1. Hg5CdTe6 in C2: MACE-MPA-0 (machine-learned potential) mean atomic volume 33 A^3/atom
2. ScLaO3 in C2/m, at 3 GPa: PBE mean atomic volume 14 A^3/atom; vs lab value: ScLaO3 (Pnma) at ambient pressure: volume 13.31 Å³/atom (diffraction)
3. WSeTe in P-6m2, P-6m2 order with 0% unlike pairs: rev-vdW-DF2 mean atomic volume 23 A^3/atom
4. Hg2Li in P6/mmm: PBEsol mean atomic volume 21 A^3/atom
5. ordered Zr0.75Ti0.25O2 in Amm2: PBEsol mean atomic volume 11 A^3/atom
6. AgLaO2 in P63/mmc, at 5 GPa: SevenNet-l3i5 (machine-learned potential) mean atomic volume 19 A^3/atom
7. ScYN2 in P3m1, -1% biaxial strain in the (0001) plane: PBEsol mean atomic volume 13 A^3/atom
8. Al2NiCo in P4/mmm: EAM (force field) mean atomic volume 13 A^3/atom
9. Ni3CoSi8 in C2/m, +1% uniaxial strain along [010]: GFN1-xTB (tight binding) mean atomic volume 15 A^3/atom
10. Pt3Se4Te2 in P3m1, -2% biaxial strain in the (0001) plane: rev-vdW-DF2 mean atomic volume 22 A^3/atom
11. GaIn2ScO6 in R3, +1.5% biaxial strain in the (0001) plane: PBE mean atomic volume 12 A^3/atom
12. Sc2AlN3 in Immm: PBE mean atomic volume 11 A^3/atom
13. NaLaTi2O6 in P4/mmm, +1.6% uniaxial strain along [110]: PET-OMAD-S+D3(BJ) (machine-learned potential) mean atomic volume 11 A^3/atom
14. Hf2PbCaO6 in P4/mmm: PBE mean atomic volume 14 A^3/atom
15. ordered BaZr0.5Ti0.5O3 in Fm-3m, -1% biaxial strain in the (001) plane: rigid-ion Morse (force field) mean atomic volume 14 A^3/atom
16. ordered Cd2Sn0.5Si0.5O4 in P2/m: PBE mean atomic volume 12 A^3/atom
17. rock-salt NbC in Fm-3m: r²SCAN+rVV10 mean atomic volume 11 A^3/atom; vs lab value: volume 11.16 Å³/atom (diffraction)
18. paraelectric LiNbO3 in R-3c, at 20 GPa: PET-MAD-S 1.6+D3(BJ) (machine-learned potential) mean atomic volume 10 A^3/atom; vs lab value: LiNbO3 (R-3c) at ambient pressure: volume 10.29 Å³/atom (diffraction)
19. In2Ga3N5 in R3m: LDA mean atomic volume 13 A^3/atom
20. ordered Ga2S1.5Te1.5 in Immm: LDA mean atomic volume 21 A^3/atom
21. Hf2N2S in P-3m1: TPSS mean atomic volume 14 A^3/atom
22. Au2ClI in P4mm: rev-vdW-DF2 mean atomic volume 26 A^3/atom
23. thiospinel Co3S4: PET-OMat-S (machine-learned potential) mean atomic volume 14 A^3/atom; vs lab value: volume 14.84 Å³/atom (diffraction)
24. ordered Ga0.5Al0.5N in P3m1, -1% uniaxial strain along [11-20]: PET-MAD-S 1.6 (machine-learned potential) mean atomic volume 11 A^3/atom